Simulation summary

crystal  space group  method  volume [Å³ per atom]  experimental value
K2SbF5  Cmcm, No. 63  r2SCAN  16.9  volume = 17.45 Å³/atom (diffraction)